Simulation summary

Task: estimate the DFT-LDA result for yttrium monochloride (R-3m, No. 166).
Answer: computed energy band gap 0.0 eV

Task: estimate the HSE06@PBE result for a two-dimensional structure of ε-indium monoselenide (P-6m2, No. 187) (1 monolayer).
Answer: computed energy band gap 2.3 eV
When InSe (P-6m2) is measured, the optical gap is 1.9 eV (film, 2 layers, 300 K, photoluminescence).

Q: What does revPBE give for a (1 0 1)-oriented LaMn2Si2 surface (I4/mmm, No. 139) (11.3 Å thick film)?
A: The computed energy band gap is 0.0 eV.

Task: estimate the HSEsol result for a two-dimensional structure of tin diselenide.
Answer: computed energy band gap 1.4 eV

Task: estimate the GGA-PBEsol result for the (001) surface of Pb3SSe2 (Immm) (6.4 Å film).
Answer: computed energy band gap 0.0 eV

Q: What does GGA-PBEsol give for a (1 0 0)-oriented NaAu2CdGe2 surface (Imm2, No. 44) (8.6 Å thick film)?
A: The computed energy band gap is 0.0 eV.

Q: What does HSEsol give for a two-dimensional structure of 1T-tin disulfide (layer count 5)?
A: The computed energy band gap is 2.1 eV.
In experiments on SnS2 (P-3m1), the band gap is 2.27 eV (monolayer).

Task: estimate the HSE06@PBE result for Janus SnSSe.
Answer: computed energy band gap 1.4 eV
Measurements on SnSSe (alloy, P-3m1) find a band gap of 1.59 eV (nanostructure, diffuse reflectance).

Q: What does GGA-PBEsol give for NbWS4 (Pm, No. 6)?
A: The computed energy band gap is 0.0 eV.

Q: What does PBE0 give for cubic potassium bismuthide?
A: The computed energy band gap is 1.3 eV.

Task: estimate the r²SCAN result for a (11-20)-oriented NiTeSe surface (P3m1, No. 156) (3.7 Å thick film).
Answer: computed energy band gap 0.2 eV

Q: What does HSEsol give for ordered BaZr0.5Ti0.5O3 (P4mm, No. 99)?
A: The computed energy band gap is 3.9 eV.
Measurements on BaZr0.5Ti0.5O3 (alloy, Pm-3m) find a band gap of 3.3 eV (diffuse reflectance).

Q: What does DFT-LDA give for the (001) surface of rutile-type ZrO2 (P42/mnm) (8.1 Å film)?
A: The computed energy band gap is 3.0 eV.
In experiments on bulk ZrO2 (monoclinic, P21/c), the band gap is 5.83 eV (direct).

Q: What does optB88-vdW give for ordered Ge0.5Si0.5O2 (P21, No. 4)?
A: The computed energy band gap is 3.9 eV.

Q: What does revPBE+D3(BJ) give for Rb2AgInBrCl5 (I4mm, No. 107)?
A: The computed energy band gap is 0.8 eV.

Task: estimate the PBEsol+D3 result for a (11-20)-oriented ordered In0.5Al0.5N surface (P3m1, No. 156) (6.6 Å thick film).
Answer: computed energy band gap 1.2 eV
In the lab, In0.5Al0.5N (alloy, wurtzite, P63mc) shows an optical gap of 2.56 eV (film, sputtered on sapphire, degenerate n-type 10^20-10^21 cm-3, Burstein-Moss shifted).